{"compound": "Ni₂FeMn", "space_group": "Pmmm, no. 47", "system": "-3.6% axial strain in the [001] direction", "method": "MEAM (force field)", "atomic volume [Å³/atom]": 11.4}
{"compound": "TiHf2NbC4", "space_group": "C2/m", "method": "PET-OMat-S (machine-learned potential)", "atomic volume [Å³/atom]": 11.7}
{"compound": "AlSb", "space_group": "Pa-3", "method": "LAK", "atomic volume [Å³/atom]": 28.4, "measured": "AlSb (F-43m): volume = 28.86 Å³/atom (diffraction)"}
{"compound": "AuScSe2", "space_group": "I41/amd", "method": "PET-MAD-S 1.6 (machine-learned potential)", "atomic volume [Å³/atom]": 22.4}
{"compound": "Ge₂SbGaTe₅", "space_group": "P3m1, no. 156", "system": "under biaxial strain of -0.5% in the (0001) plane", "method": "LDA", "atomic volume [Å³/atom]": 26.6}
{"compound": "Pd₂CoTi₃Ge₃", "space_group": "Amm2, no. 38", "method": "GGA-PBE", "atomic volume [Å³/atom]": 15.2}
{"compound": "CdLaLiP₂", "space_group": "Pmmm, no. 47", "system": "external pressure of 10 GPa", "method": "GGA-PBEsol", "atomic volume [Å³/atom]": 17.2}
{"compound": "MnNiSSe", "space_group": "R3m, no. 160", "method": "PET-OMat-S (machine-learned potential)", "atomic volume [Å³/atom]": 15.6}
{"compound": "CuPt-ordered AlGaAs₂", "space_group": "R3m, no. 160", "method": "GGA-PBE", "atomic volume [Å³/atom]": 23.6}
{"compound": "paraelectric NbLiO₃", "system": "under biaxial strain of -3% in the (0001) plane", "method": "SevenNet-0 (machine-learned potential)", "atomic volume [Å³/atom]": 10.8, "measured": "unstrained NbLiO3 (R-3c): volume = 10.29 Å³/atom (diffraction)"}
{"compound": "Cr₆BPb₅C", "space_group": "Amm2, no. 38", "method": "GGA-PBE", "atomic volume [Å³/atom]": 17.8}
{"compound": "NiPtFe₂", "space_group": "Pmmm, no. 47", "system": "under biaxial strain of +1.5% in the (010) plane", "method": "PET-OMat-S (machine-learned potential)", "atomic volume [Å³/atom]": 12.8}
{"compound": "FeMo₃N₄", "space_group": "P2/m, no. 10", "method": "MACE-MPA-0 (machine-learned potential)", "atomic volume [Å³/atom]": 9.6}
{"compound": "RuPd₃Pt₂Si₃", "space_group": "Pm, no. 6", "method": "r²SCAN", "atomic volume [Å³/atom]": 14.5}
{"compound": "Bi₄GaAl₃", "space_group": "P4̄3m, no. 215", "system": "under biaxial strain of -0.5% in the (001) plane", "method": "GGA-PBEsol", "atomic volume [Å³/atom]": 31.8}
{"compound": "Li₄PCl", "space_group": "R3̄m, no. 166", "system": "under biaxial strain of -1% in the (0001) plane", "method": "GGA-PBEsol", "atomic volume [Å³/atom]": 17.7}
{"compound": "Ga₃CoGd₈", "space_group": "P6₃mc, no. 186", "method": "PBE+U", "atomic volume [Å³/atom]": 26.4}
{"compound": "HfBaH₆", "space_group": "C2/m, no. 12", "method": "LDA", "atomic volume [Å³/atom]": 9.0}
{"compound": "BiNbBaNaO₆", "space_group": "F4̄3m, no. 216", "system": "external pressure of 8 GPa", "method": "r²SCAN", "atomic volume [Å³/atom]": 13.9}
{"compound": "CuTlO2", "space_group": "P63/mmc", "method": "GGA-PBEsol", "atomic volume [Å³/atom]": 15.5}
{"compound": "MgPd", "space_group": "P4/mmm, no. 123", "method": "GGA-PBEsol", "atomic volume [Å³/atom]": 15.5, "measured": "MgPd (Pm-3m): volume = 15.78 Å³/atom (diffraction)"}
{"compound": "Al2AsSb", "space_group": "R3m", "system": "-1.5% biaxial strain in the (0001) plane", "method": "PET-OMat-S (machine-learned potential)", "atomic volume [Å³/atom]": 26.2}
{"compound": "hcp Y", "space_group": "P63/mmc", "method": "MEAM (force field)", "atomic volume [Å³/atom]": 33.2, "measured": "volume = 33.18 Å³/atom (diffraction)"}
{"compound": "Ga₄PAs₂Sb", "space_group": "R3m, no. 160", "system": "under biaxial strain of +2% in the (0001) plane", "method": "PET-OMAD-S (machine-learned potential)", "atomic volume [Å³/atom]": 24.1}